Task: estimate the r²SCANh result for GdSbO4 (space group P2/c).
Answer: volume per atom 13 Å3/atom

Q: What does HSE06 give for Rb2ZnCl4 (space group I4/mmm)?
A: The theoretical minimum vertical band gap is 5.058 eV.

Task: estimate the HSE06 result for CaLa2Se3 (space group P-3m1) (on the lattice of BaLa2Se3).
Answer: DOS within ~0.2 eV of EF 0.267 states/eV per atom

Q: What does LDA give for CdAs2PbO6 (space group R3)?
A: The effective mass of electrons is 2.17 mₑ.

Q: What does r2SCAN give for PbSi3Ge4 (space group P3m1) (remark: without LO-TO splitting)?
A: The maximum zone-center phonon frequency (no LO-TO splitting) is 446 cm^-1.

Task: estimate the HSE03 result for Ag3Ti (space group P63/mmc) (under biaxial strain of -2% in the (0001) plane).
Answer: net spin moment 0.5 Bohr magnetons per atom

Task: estimate the r2SCAN result for RuTaAs (space group F-43m).
Answer: wavenumber of the lowest-lying optical phonon at the Brillouin zone centre (negative if imaginary) 179.3 cm^-1, mean phonon thermal conductivity κph at a temperature of 300 K 27.87 W/m-K and κl,avg (300 K, no isotope scattering) 28.48 W/m-K

Q: What does PBEsol give for Ba2SeH2 (space group Fmmm)?
A: The average high-frequency dielectric constant is 5.447 and the isotropically averaged refractive index n(λ → ∞) is 2.334.

Task: estimate the PBEsol result for Cu2SnSiS4 (space group I-42m) (on the lattice of Cu2CoSiS4) (remark: without LO-TO splitting).
Answer: maximum zone-center phonon frequency (no LO-TO splitting) 595 cm^-1

Task: estimate the PET-MAD-S 1.6 (machine-learned potential) result for In2CsFrS4 (space group C2).
Answer: volume per atom 36 Å3/atom

Q: What does PET-MAD-S 1.6 (machine-learned potential) give for AlInMgO4 (space group Imma)?
A: The wavenumber of the lowest-lying optical phonon at the Brillouin zone centre (negative if imaginary) is 109.2 cm^-1, the mean phonon thermal conductivity κph at a temperature of 300 K is 16.21 W/m-K and the κl,avg (300 K, no isotope scattering) is 16.32 W/m-K.

Q: What does sX-LDA give for PbSe2 (space group I4/mcm) (uniaxially strained by +0.75% along [100])?
A: The volume per atom is 26 Å3/atom.

Q: What does PBEsol+D3(BJ) give for AgZn2InS4 (space group I-42m)?
A: The volume per atom is 21 Å3/atom.

Q: What does PBEsol give for Au2RhZr (space group P4/mmm)?
A: The wavenumber of the lowest-lying optical phonon at the Brillouin zone centre (negative if imaginary) is 92.05 cm^-1.

In the lab, unstrained Au2Nb3 (I4/mmm) shows a = 3.38, c = 15.18 Å (diffraction).
Task: estimate the r2SCAN result for Au2Nb3 (space group I4/mmm) (under biaxial strain of +2.4% in the (001) plane).
Answer: lattice parameter a 3.483 Å, c 14.96 Å, mass density 12.30 g cm⁻³, mean nearest-neighbor separation 2.877 Å, minimum first-shell distance around Nb 2.874 Å and first-shell Nb bond distance (max.) 3.483 Å

Task: estimate the r2SCAN result for Si2N2O (space group Cmc21) (-0.5% uniaxial strain along [001]) (remark: without LO-TO splitting).
Answer: maximum zone-center phonon frequency (no LO-TO splitting) 1086 cm^-1

Task: estimate the MACE-MPA-0 (machine-learned potential) result for Ni2SrAs2 (space group I4/mmm) (under biaxial strain of +1.5% in the (100) plane) (remark: without LO-TO splitting).
Answer: maximum zone-center phonon frequency (no LO-TO splitting) 190 cm^-1

Task: estimate the LDA result for HgN2 (space group C2/m).
Answer: effective mass of electrons 0.18 mₑ

Task: estimate the PBEsol result for BeBaSiO4 (space group Cm).
Answer: volume per atom 14 Å3/atom

Q: What does PBEsol give for Li2PdF3Cl (space group Amm2) (remark: without LO-TO splitting)?
A: The maximum zone-center phonon frequency (no LO-TO splitting) is 515 cm^-1.

Task: estimate the PBEsol result for MoRu3Cu2 (space group P4/mmm).
Answer: product of resistivity and electron mean free path in the ab plane 4.403 10⁻¹⁶ Ω m², ρλ product along [001] 9.366 10⁻¹⁶ Ω m², Poisson's ratio from the Hill-averaged bulk and shear moduli 0.343, longitudinal sound speed in the polycrystalline material 5.775 km s⁻¹, transverse elastic wave velocity in the polycrystal 2.823 km s⁻¹ and ΘD (elastic) 399.9 K

Q: What does BLYP give for Ga3AlAsBi3 (space group Pmm2) (same cell size and shape as Ga3AlAsSb3)?
A: The DOS within ~0.2 eV of EF is 0.034 states/eV per atom.

Task: estimate the PET-OMat-S (machine-learned potential) result for Mg3Zn3S4Se2 (space group P4mm).
Answer: wavenumber of the lowest-lying optical phonon at the Brillouin zone centre (negative if imaginary) -105.3 cm^-1

When WO3 (phase not stated) is measured, the band gap is 2.7 eV (indirect, approximate).
Q: What does SG4 give for WO3 (space group P-421m)?
A: The theoretical band gap is 1.1 eV.

Task: estimate the r2SCAN result for Hf2N2Se (space group P63/mmc).
Answer: wavenumber of the lowest-lying optical phonon at the Brillouin zone centre (negative if imaginary) 51.52 cm^-1

Q: What does LDA give for GaNiMgSr (space group R3m)?
A: The DOS within ~0.2 eV of EF is 0.572 states/eV per atom and the ⟨vF⟩ is 4.911 10⁵ m/s.

Task: estimate the PBEsol result for AgLaSi (space group I41md) (under biaxial strain of +1.2% in the (001) plane).
Answer: theoretical band gap 0.0 eV

Q: What does PBEsol give for FeMn3Hf2 (space group R-3m)?
A: The transverse elastic wave velocity in the polycrystal is 2.532 km s⁻¹ and the ΘD (elastic) is 355.0 K.

Task: estimate the HSEsol result for RuSi2 (space group I4/mcm).
Answer: volume per atom 14 Å3/atom

Task: estimate the PBEsol result for ordered K1.5Na0.5Te (space group P-4m2).
Answer: elastic stiffness constant C33 25.88 GPa, elastic stiffness constant C44 5.39 GPa, Poisson's ratio from the Hill-averaged bulk and shear moduli 0.315, longitudinal sound speed in the polycrystalline material 3.007 km s⁻¹, transverse elastic wave velocity in the polycrystal 1.562 km s⁻¹ and ΘD (elastic) 150.5 K

Q: What does r2SCAN give for Cu5Sc (space group P6/mmm)?
A: The phonon contribution to the basal-plane electrical resistivity at 300 K is 18.55 micro-ohm cm, the phonon-limited resistivity along the c axis at 300 K is 7.781 micro-ohm cm, the λep is 0.361 and the mean free path of electrons at 300 K is 7.821 nm.

Q: What does PET-OMat-S (machine-learned potential) give for AlTa2C (space group R3m) (remark: without LO-TO splitting)?
A: The maximum zone-center phonon frequency (no LO-TO splitting) is 655 cm^-1.